Simulation summary

crystal  symmetry  case  theory  remark  volume per atom [Å^3/atom]  experimental value
GaCoLaCa  F-43m  -  PET-OMat-S (machine-learned potential)  not the ground state  23.9  -
Ca₂SiO₄  Pbam  -  rigid-ion Morse (force field)  -  11.6  Ca2SiO4 (P21/c): volume 12.38 Å³/atom (diffraction)
SnSiGe₅C  Cm  -  BEEF-vdW  -  21.6  -
Sr₃BaCl₄I₄  I4mm  -  SevenNet-0 (machine-learned potential)  -  37.2  -
Ag₈Zr₃Hf  Immm  -  HSE06  -  18.9  -
BiPS₂I₂  Pm  -  PBEsol+D3  -  29.3  -
Cu2ZnSnSe2S2  Cmm2  -  PBEsol  -  21.0  -
ZnRuNbHf  I4/mmm  -  OFR2  -  16.3  -
AgNaF₂  P2₁/m  uniaxially strained by +2% along [100]  r²SCAN+D3(BJ)  -  13.2  -
HgCuAs  P6₃mc  -  PET-MAD-S 1.6 (machine-learned potential)  -  21.5  -
Cu2InGaS4  I-4  -  MS0  -  20.0  -
LaMnRuP2  I-4m2  -  r²SCAN  -  16.9  -
cubic perovskite NbBaO₃  Pm-3m  -  LDA  -  13.2  volume 13.18 Å³/atom (diffraction)
Al₂Hf₄CN  P-3m1  -  PET-MAD-S 1.6 (machine-learned potential)  -  16.0  -
WNi4  I4/m  -2% uniaxial strain along [100]  r²SCAN  -  11.3  unstrained WNi4 (I4/m): volume 11.67 Å³/atom (diffraction)
PtCs₂SSe  Imm2  -  LDA  -  28.2  -